{"formula": "SnGe2N4", "sg": "Imma", "case": "-2% biaxial strain in the (001) plane", "xc": "r2SCAN+rVV10", "atomic volume [Å3/atom]": 10.7}
{"formula": "K3P", "sg": "P63/mmc", "xc": "DFT (LDA)", "atomic volume [Å3/atom]": 31.7}
{"formula": "BiRuO3", "sg": "R3c, #161", "case": "[0001] axis strained uniaxially by -1.2%", "xc": "DFT-r2SCAN", "a-axis length [Å]": 5.762, "unit-cell edge length c [Å]": 12.58, "mass density [g/cm³]": 9.864, "⟨dNN⟩ [Å]": 2.112, "min. O–1NN distance [Å]": 2.049, "longest O bond length in the first coordination shell [Å]": 2.068}
{"formula": "W3MoSe8", "sg": "Pmm2, #25", "xc": "SCAN", "computed min. direct gap [eV]": 1.225}
{"formula": "palladium monogermanide", "sg": "Pmma, #51", "xc": "PBEsol+SOC", "remark": "doubtful", "average electron speed at the Fermi level [10⁵ m/s]": 6.299}
{"formula": "Co2GaAl", "sg": "P4/mmm", "xc": "DFT-PBE", "atomic volume [Å3/atom]": 11.9}
{"formula": "TaMoS3Se", "sg": "P3m1, #156", "case": "+1.6% (0001) biaxial strain", "xc": "LDA (VWN)", "density of electronic states g(E) within roughly 0.2 eV on either side of the Fermi level [states/eV per atom]": 0.428}
{"formula": "ScInN2", "sg": "R-3m, #166", "xc": "HSEsol", "computed min. direct gap [eV]": 2.381}
{"formula": "NbZrTiN3", "sg": "P3m1", "xc": "LAK", "density of electronic states g(E) within roughly 0.2 eV on either side of the Fermi level [states/eV per atom]": 0.381}
{"formula": "cubic strontium titanate", "case": "external pressure of 12 GPa", "xc": "DFT-r2SCAN", "atomic volume [Å3/atom]": 11.3, "experiment": "SrTiO3 (Pm-3m) at ambient pressure: volume 11.91 Å³/atom (diffraction)"}
{"formula": "Ga2AlAs3", "sg": "P3m1, #156", "xc": "DFT-PBE", "polycrystalline shear wave velocity [km/s]": 2.973, "θD from the mean sound velocity [K]": 341.6}
{"formula": "InAlMgO4", "sg": "R3m, #160", "case": "sheared by +1.5% between the [11-20] and [0001] axes", "xc": "DFT (LDA)", "computed min. direct gap [eV]": 2.913}
{"formula": "AlB5N4P2", "sg": "P3m1", "xc": "r2SCAN+rVV10", "computed bandgap [eV]": 0.65}
{"formula": "HfSeS", "sg": "P-3m1, #164", "case": "+3% (0001) biaxial strain", "xc": "PBE+D3(BJ)", "atomic volume [Å3/atom]": 24.0}
{"formula": "Ti", "sg": "Fm-3m", "xc": "TPSS", "density of electronic states g(E) within roughly 0.4 eV on either side of the Fermi level [states/eV per atom]": 1.652}
{"formula": "TiNbGe2", "sg": "Cmmm, #65", "xc": "DFT-PBEsol", "longest Ti bond length in the first coordination shell [Å]": 2.577}
{"formula": "Y2HgP2Br2", "sg": "R3m, #160", "xc": "AM05", "remark": "doubtful: it includes the strain energy of another functional's geometry", "E_f [eV/atom]": -1.05}
{"formula": "1T-TaSe2", "sg": "P-3m1", "xc": "DFT-PBEsol", "density of electronic states g(E) within roughly 0.2 eV on either side of the Fermi level [states/eV per atom]": 0.507, "average electron speed at the Fermi level [10⁵ m/s]": 5.413}
{"formula": "rocksalt zinc sulfide", "xc": "r2SCAN+rVV10", "remark": "doubtful: it includes the strain energy of another functional's geometry", "relative energy E_rel vs. the R3m (form 1) polymorph [meV atom⁻¹]": 281.5}
{"formula": "PbHgSTe", "sg": "Pmm2, #25", "xc": "DFT (LDA)", "B0 [GPa]": 34}
{"formula": "W7Mo", "sg": "P-4m2", "case": "+1% uniaxial strain along [110]", "xc": "DFT-r2SCAN", "a-axis length [Å]": 5.077, "unit-cell edge length c [Å]": 5.035, "mass density [g/cm³]": 17.69, "⟨dNN⟩ [Å]": 2.603, "min. Mo–1NN distance [Å]": 2.518, "longest Mo bond length in the first coordination shell [Å]": 3.120}
{"formula": "FeTeS", "sg": "Pmn21", "case": "+6.75% shear strain between [001] and [100]", "xc": "DFT-PBE", "remark": "without LO-TO splitting", "highest-frequency Γ mode without LO–TO splitting [1/cm]": 341}
{"formula": "Ge2Si", "sg": "I4/mmm, #139", "xc": "rSCAN", "computed bandgap [eV]": 0.00}
{"formula": "IrAl3", "sg": "P-6m2, #187", "xc": "PET-OMAD-S (machine-learned potential)", "E_f [eV/atom]": -0.27}
{"formula": "Nb2CN", "sg": "P4/mmm, #123", "case": "sheared by +4.5% between the [001] and [110] axes", "xc": "DFT-PBEsol", "average electron speed at the Fermi level [10⁵ m/s]": 7.582}
{"formula": "CdZn2Ga2O6", "sg": "R3m, #160", "xc": "DFT-r2SCAN", "mh* (harmonic average over directions) [m₀]": 0.995}
{"formula": "GeSiO4", "sg": "C2, #5", "xc": "DFT-PBEsol", "computed bandgap [eV]": 4.09}
{"formula": "SiC", "sg": "P-6m2", "xc": "DFT-r2SCAN", "mass density [g/cm³]": 3.704, "⟨dNN⟩ [Å]": 2.083, "a-axis length [Å]": 2.855, "unit-cell edge length c [Å]": 2.547, "shortest interatomic distance involving Si [Å]": 2.083, "experiment": "SiC (6H, 15R and 3C mixture): density 3.22 g/cm³ (ceramic, hot-pressed, mixed polytypes)"}
{"formula": "WPO5", "sg": "P4/nmm, #129", "xc": "MACE-MPA-0 (machine-learned potential)", "B0 [GPa]": 108}
{"formula": "IrPtS2Te2", "sg": "Cm, #8", "case": "+0.75% (001) biaxial strain", "xc": "PBE+D3(BJ)", "longest Te bond length in the first coordination shell [Å]": 2.639, "perpendicular strain ε⊥ along the (001) normal [%]": -0.685}
{"formula": "MgZnO2", "sg": "R3m, #160", "xc": "DFT-PBEsol", "B0 [GPa]": 133}
{"formula": "CsTlTiF6", "sg": "P3m1, #156", "xc": "DFT-PBE", "remark": "doubtful", "average electron effective mass [m₀]": 7.40}